First-principles data

Task: estimate the r2SCAN meta-GGA result for columbite magnesium niobate.
Answer: energy of formation -3.0 eV/atom
In experiments on MgNb2O6 (Pbcn), the formation enthalpy is -2576 kJ/mol (powder, DSC heat of reaction of MgO with Nb2O5).

Task: estimate the r²SCAN with HSE06 band edges result for interstitial Li in Nd(IO3)3 (P21/c) (in equilibrium with the phases into which the crystal would decompose) (remark: further charges may be stable).
Answer: formation energy with Fermi level in mid gap 1.18 eV

Q: What does r²SCAN+rVV10 give for a statistically disordered mixed crystal of PbₓZn₁₋ₓTe (x = 0.933) (#225) (remark: The cell didn't keep the structure that is given, since its atoms moved up to 1.3 Å from their sites, so its values are those of a distorted form)?
A: The energy of formation is -0.5 eV/atom.

Task: estimate the r²SCAN+U result for the (001) surface of CaVO3 (P-1) (ending in Ca over 3 O).
Answer: filled surface states above valence top 0.18 eV and tensile surface stress averaged over directions 0.3 N/m